## PdNiSi (P63/mmc)
rSCAN results
computed band gap: 0.00 eV

## WSTe, two-dimensional crystal
PW91+SOC results
computed band gap: 1.11 eV

## silica (SiO2) (Pnma)
HSE06@PBE results
computed band gap: 7.22 eV
observed: SiO2 (phase not stated): band gap 9.0 eV (indirect)

## sodium oxide (Na2O) (Pn-3m)
r²SCAN results
computed band gap: 1.03 eV

## zincblende gallium arsenide (F-43m)
GGA-PBEsol results
computed band gap: 0.42 eV
observed: band gap 1.43 eV (sphalerite, at Γ)

## Sr2GaNbO6 (P4/mmm), [100]–[001] shear strain: +1.2%
MS2 results
computed band gap: 1.01 eV
observed: unstrained Sr2GaNbO6 (I4/m): band gap 3.8 eV (powder, diffuse reflectance)

## PdCrO2 (C2/m), +3% strain applied along the [010] axis
WC results
computed band gap: 0.00 eV
observed: unstrained PdCrO2 (delafossite, paramagnetic, R-3m): band gap 0 eV (metallic, no gap)

## HfTiVN3 (I4mm), (001) plane strained biaxially by +1%
GGA-PBEsol results
computed band gap: 0.00 eV

## InAl3Sb4 (P-4m2)
GGA-PBE results
computed band gap: 1.03 eV

## titanium orthosilicate (TiSiO4) (P-42_1m), using the GeSiO4 cell parameters
HSEsol results
computed band gap: 3.34 eV

## Y2Al5BN8 (P3m1), under 6 GPa pressure
GGA-PBE results
computed band gap: 1.64 eV

## AlGaO3 (R-3), (0001) plane strained biaxially by +3%
GW (G₀W₀@PBE) results
computed band gap: 5.49 eV
observed: AlGaO3 (alloy, R-3c): band gap 6.45 eV (film, XPS energy-loss onset)

## InAl2N3 (P3m1), -1% strain applied along the [1-100] axis
HSE06@PBE results
computed band gap: 1.59 eV

## niobium phosphide (NbP) (I4_1md), +1.5% strain applied along the [001] axis
GGA-PBEsol results
computed band gap: 0.00 eV
observed: unstrained NbP (non-centrosymmetric tetragonal, I41md): band gap 0 eV (metallic, no gap)

## GeSiCSn (Cm), ε_biax = +3% in the (001) plane, all other strains zero
DFT-LDA results
computed band gap: 0.00 eV

## 2H-WSSe (P6_3mc)
DFT-LDA results
computed band gap: 0.77 eV
observed: WSSe (P3m1): optical gap 1.9 eV (film, 1 layer, 0 K, photoluminescence)